Simulation summary

At the r²SCAN level, GaMg₃₂Pt₁₆Sn₁₅ (Fmm2) shows a volume of 19.4 Å³ per atom.
According to r2SCAN+rVV10, Al₆Ge₅ (R3̄c) has a volume of 19.9 Å³ per atom.
According to r²SCAN, NiO₁₂Re₂Sr₄ (R3̄m) has a volume of 12.4 Å³ per atom. Experimentally, it has a volume of 12.41 Å³/atom (diffraction).
According to HSE, CaO₇Ti₂Zr (P1̄) has a volume of 11.5 Å³ per atom.
At the r²SCAN level, Nd₄O₁₄Sn₃Ti (R3̄m) shows a volume of 13.3 Å³ per atom.
At the r2SCAN+rVV10 level, ordered In₂Se₀.₅S₂.₅ (P3m1) shows a volume of 24.6 Å³ per atom.
According to r²SCAN, La₅Si₃ (I4/mcm) has a volume of 28.3 Å³ per atom. Measurements on it find a volume of 28.05 Å³/atom (diffraction).
At the r2SCAN+rVV10 level, Ag₈Cd₄Ge₃IrSe₄Te₁₂ (Cm) shows a volume of 29.8 Å³ per atom.
At the r²SCAN level, Ge₃Hf₅ (P6₃/mcm) shows a volume of 18.9 Å³ per atom.
At the r²SCAN level, Tc3Ni (Pm-3m) shows a volume of 13.2 Å³ per atom.
According to r2SCAN+rVV10, ordered Ba₀.₂₅Ca₀.₇₅ (P6₃/mmc) has a volume of 47.9 Å³ per atom.
According to r²SCAN, LaCu4Zn8 (I4/mmm) has a volume of 14.8 Å³ per atom.
At the r2SCAN+U+rVV10 level, Cr₂O₅P (C2/c) shows a volume of 11.1 Å³ per atom.
According to r2SCAN+rVV10, F₄LiY (I4₁/a) has a volume of 11.8 Å³ per atom. When it is measured, the volume is 11.93 Å³/atom (diffraction).
According to HSE, Sc2S3 (Fddd) has a volume of 21.3 Å³ per atom.
According to r²SCAN, CuPdTi₄ (Cmmm) has a volume of 15.7 Å³ per atom.
At the r2SCAN+rVV10 level, N₈Sc₅Ti₃ (R3̄m) shows a volume of 10.5 Å³ per atom.
At the GGA-PBEsol level, η-Hf₃N₂ (R3̄m) shows a volume of 13.6 Å³ per atom.
According to r2SCAN+rVV10, O₂₅PTa₉ (I4̄) has a volume of 13.3 Å³ per atom.
At the r²SCAN level, CoS₁₆Se₁₆Y₁₅ (P1) shows a volume of 24.4 Å³ per atom.
At the GGA-PBEsol level, La₄Pb₃ (I4̄3d) shows a volume of 33.3 Å³ per atom. Experimentally, La4Pb3 (I-43d) has a volume of 33.81 Å³/atom (diffraction).
At the r²SCAN level, ordered AgCd₀.₅Zn₀.₅ (P4/mmm) shows a volume of 17.1 Å³ per atom.
At the HSE level, Al2WO6 (P-31m) shows a volume of 9.2 Å³ per atom.
At the r2SCAN+rVV10 level, PS₄Sc₅ (Immm) shows a volume of 17.7 Å³ per atom.
According to r²SCAN, ThRh2In2 (Cmc21) has a volume of 21.2 Å³ per atom.
According to r²SCAN, Mg₂N₃Nb (P2₁/c) has a volume of 10.5 Å³ per atom.
At the GGA-PBEsol level, Ga₃PdSr (Cmcm) shows a volume of 19.7 Å³ per atom.
At the r2SCAN+U level, C₁₆Co₁₅HgO₄₈ (R3̄) shows a volume of 9.6 Å³ per atom.
According to DFT-LDA, BiIn₂ (P6₃/mmc) has a volume of 26.9 Å³ per atom.
According to r²SCAN, Heusler GaRu₂Ta (Fm3̄m) has a volume of 14.5 Å³ per atom.
At the r²SCAN level, Ir₂W (Pnma) shows a volume of 14.6 Å³ per atom.
At the r²SCAN level, As₂Cr₃O₂Sr₂ (I4/mmm) shows a volume of 17.0 Å³ per atom.